| compound | symmetry | functional | atomic volume [Å³/atom] | experimental value |
|---|---|---|---|---|
| Ruddlesden-Popper Ba2PbO4 | I4/mmm | r²SCAN+rVV10 | 17.5 | volume 17.44 Å³/atom (diffraction) |